MS-PBEl gives In3Ga2Al2P7 (space group R3m) a theoretical smallest direct gap of 1.433 eV.
DD-RSH-CAM predicts that AgBiF$_{4}$ (space group P4/mmm) has a theoretical smallest direct gap of 6.174 eV.
HISS+SOC predicts that NaNCO (space group R$\bar{3}$) has a theoretical smallest direct gap of 6.963 eV.
HSE predicts that TaAlSeCl$_{4}$ (space group C2) has a theoretical smallest direct gap of 1.646 eV.
r²SCAN gives K$_{2}$GeBr$_{4}$ (space group C2/m) (+0.5% biaxial strain parallel to (001)) a theoretical smallest direct gap of 2.835 eV.
HSE gives CuGaO2 (space group I-42d) (remark: doubtful) a theoretical smallest direct gap of 0.408 eV. Experimentally, CuGaO2 (Pna21) has an optical gap of 1.47 eV (at an unstated temperature, by diffuse reflectance, on a powder).
PBE0@PBE gives Cd$_{2}$HgZnSe$_{4}$ (space group P$\bar{4}$m2) a theoretical smallest direct gap of 1.748 eV.
HSEsol gives ZnHfN$_{2}$ (space group I$\bar{4}$2d) (+2.4% (001) biaxial strain, out-of-plane dimension fixed) a theoretical smallest direct gap of 3.831 eV.
DSH predicts that monoclinic arsenic triselenide (space group P2$_{1}$/c) has a theoretical smallest direct gap of 2.434 eV. Measurements on As2Se3 (phase not stated) find a smallest direct gap of 2.2 eV (single crystal, optical absorption and photoconduction).
B3PW91 predicts that AgAlSe2 (space group P3m1) has a theoretical smallest direct gap of 2.217 eV. In the lab, AgAlSe2 (I-42d) shows a band gap of 2.55 eV.
GGA-PBEsol predicts that GaAl$_{4}$P$_{4}$As (space group R3m) (at the lattice parameters of GaAl$_{4}$P$_{4}$Sb) has a theoretical smallest direct gap of 1.536 eV.
r²SCAN predicts that Al5As2Sb3 (space group R3m) has a theoretical smallest direct gap of 1.005 eV.
M08-SO predicts that SrAg$_{2}$S$_{2}$ (space group P$\bar{3}$m1) has a theoretical smallest direct gap of 3.723 eV.
optB88-vdW predicts that MgZrIrIn (space group F$\bar{4}$3m) (+3% biaxial strain parallel to (001)) has a theoretical smallest direct gap of 1.241 eV.
GGA-PBEsol gives Ga$_{2}$Al$_{2}$PAs$_{3}$ (space group Fmm2) (-1.5% biaxial strain parallel to (001)) a theoretical smallest direct gap of 1.306 eV.
PBE0 predicts that NbSe2Cl2 (space group C2/m) has a theoretical smallest direct gap of 2.330 eV.
HSE gives barium metaplumbate (space group C2/m) a theoretical smallest direct gap of 2.610 eV.
mTASK gives Cu$_{3}$TaS$_{2}$Te$_{2}$ (space group Cmm2) a theoretical smallest direct gap of 2.191 eV.
HSE predicts that SrCaSn$_{2}$O$_{6}$ (space group Imm2) (at the lattice parameters of SrPbSn$_{2}$O$_{6}$) has a theoretical smallest direct gap of 3.391 eV.
HISS+SOC gives GaAl4N2P3 (space group I-4m2) (-1.6% biaxial strain in the (001) plane) a theoretical smallest direct gap of 0.786 eV, an energy relative to the unstrained cell of 4.747 meV/atom and a mean in-plane stress, positive in tension of -3.193 GPa.
LAK gives GaAl$_{4}$As$_{4}$Sb (space group I$\bar{4}$m2) a theoretical smallest direct gap of 1.510 eV.
DD-r2SCANH+SOC predicts that GaSc$_{3}$InN$_{5}$ (space group Imm2) has a theoretical smallest direct gap of 2.377 eV.
HSE gives In$_{5}$GaN$_{6}$ (space group P2/m) a theoretical smallest direct gap of 1.313 eV.
DD-RSH-CAM+SOC gives lutetium oxide (space group C2/m) a theoretical smallest direct gap of 6.893 eV. When Lu2O3 (Ia-3) is measured, the band gap is 5.5 eV (optical edge).
HSE gives orthorhombic tridymite (silica) (space group C222$_{1}$) (-0.5% biaxial strain parallel to (001)) a theoretical smallest direct gap of 7.437 eV. Experimentally, unstrained SiO2 (P42/mnm) has an optical gap of 8.75 eV (single crystal, 290 K, optical absorption threshold).
HSE gives Si$_{2}$GeSn (space group R$\bar{3}$m) (remark: doubtful) a theoretical smallest direct gap of 0.355 eV.
DD-r2SCANH predicts that zinc telluride (space group F$\bar{4}$3m) (+1.6% [111] uniaxial strain, lateral dimensions fixed) has a theoretical smallest direct gap of 2.371 eV. When unstrained ZnTe (F-43m) is measured, the band gap is 2.26 eV (298 K).
r2SCAN+D3(BJ)-ATM predicts that BaHSI (space group P6$_{3}$mc) has a theoretical smallest direct gap of 4.296 eV.
DD-RSH-CAM gives Al4CO4 (space group Cmc21) (+2% uniaxial strain along [010]) a theoretical smallest direct gap of 6.824 eV.
HSE gives Ag$_{3}$NbS$_{2}$TeSe (space group Cm) a theoretical smallest direct gap of 2.531 eV.
vdW-DF-cx predicts that Ga$_{3}$PAs$_{2}$ (space group I$\bar{4}$m2) (+2.4% biaxial strain parallel to (001)) has a theoretical smallest direct gap of 0.356 eV.
r2SCANh gives CdSnZn2Te4 (space group I-4) (+0.75% uniaxial strain along [001]) a theoretical smallest direct gap of 1.907 eV, an energy relative to the unstrained cell of 0.110 meV/atom and a uniaxial stress, positive in tension of 0.137 GPa.